DFT results

NiBi2PbO6 (R3, #146)
functional: PBE+U
harmonic mean of the directional hole effective masses: 2.289 m₀
largest local magnetic moment (spin contribution): 1.751 μB

YBa2NbO6 (P4/mmm), on the lattice of ScBa2NbO6
functional: GGA-PBEsol
mean nearest-neighbour (NN) spacing: 2.161 Å
average of the 6 shortest interatomic distances from the Y site: 2.112 Å

NaCuO (I4/mmm, #139), -2.4% biaxial strain in the (001) plane
functional: GGA-PBE
remark: doubtful
lattice strain Δd/d_0 of the (001) planes: 1.448 %

TaTiRe2 (P2/m), -1.5% biaxial strain in the (001) plane, other dimensions held
functional: DFT-LDA
DOS within ~0.2 eV of E_F: 0.504 states/eV per atom

Mo2Cr2CN3 (P3m1), +1.5% biaxial strain in the (10-10) plane, other dimensions held
functional: r²SCAN
remark: doubtful
calculated energy band gap: 0.00 eV

PdCoSi (Amm2, #38)
functional: GGA-PBEsol
E_form: -0.48 eV/atom

GaS (P6_3mc, #186)
functional: PBE0@PBE
calculated direct band gap: 3.098 eV
observed: GaS (P63/mmc): smallest direct gap = 2.79 eV (powder, diffuse reflectance)

rock-salt RbBr (Fm-3m), -1% uniaxial strain along [001]
functional: HSE06@PBE
calculated energy band gap: 5.46 eV
observed: unstrained RbBr (rock salt, Fm-3m): band gap = 7.2 eV (mostly low-temperature values)